DFT results

μ-Nb6Fe7 (space group R-3m) by r2SCAN => modulus of elasticity in shear 91 GPa, elastic modulus 233 GPa
LaNiGe3 (space group Cmmm) by r2SCAN => modulus of elasticity in shear 66 GPa, elastic modulus 162 GPa
RbCaI3 (space group Pnma) by r2SCAN => modulus of elasticity in shear 7 GPa, elastic modulus 18 GPa
Mn4Fe2Ga3 (space group C2/m) by r2SCAN => modulus of elasticity in shear 56 GPa, elastic modulus 144 GPa
GdZnGe (space group P6_3/mmc) by r2SCAN => modulus of elasticity in shear 60 GPa, elastic modulus 145 GPa
La3YO6 (space group Ia-3) by r2SCAN => modulus of elasticity in shear 46 GPa, elastic modulus 123 GPa
BiThTe (space group P4/nmm) by r2SCAN+rVV10 => modulus of elasticity in shear 31.7 GPa, elastic modulus 83 GPa
Bi2GeTe4 (space group R-3m) by r2SCAN+rVV10 => modulus of elasticity in shear 22 GPa, elastic modulus 54 GPa
ZnSc3N2 (space group P63/mmc) by r2SCAN => modulus of elasticity in shear 63.3 GPa, elastic modulus 162 GPa
CaNbO3 (space group Pnma) by PBEsol => modulus of elasticity in shear 79 GPa, elastic modulus 207 GPa
inverse Heusler Fe2CoSi (space group F-43m) by PBEsol => modulus of elasticity in shear 104 GPa, elastic modulus 274 GPa
α-CdP2 by r2SCAN => modulus of elasticity in shear 30 GPa, elastic modulus 78 GPa
BaAs2P (space group C2/m) by r2SCAN+rVV10 => modulus of elasticity in shear 25 GPa, elastic modulus 62 GPa
Cs2KMg2F7 (space group I4/mmm) by r2SCAN => modulus of elasticity in shear 25 GPa, elastic modulus 63 GPa
Sr6P3N (space group Ia-3) by r2SCAN => modulus of elasticity in shear 16 GPa, elastic modulus 42 GPa
Mg2Sn (space group P-62m) by r2SCAN => modulus of elasticity in shear 23 GPa, elastic modulus 60 GPa; vs experiment: Mg2Sn (Fm-3m): shear modulus = 34.2 GPa (single crystal, isotropic average of measured single-crystal elastic constants)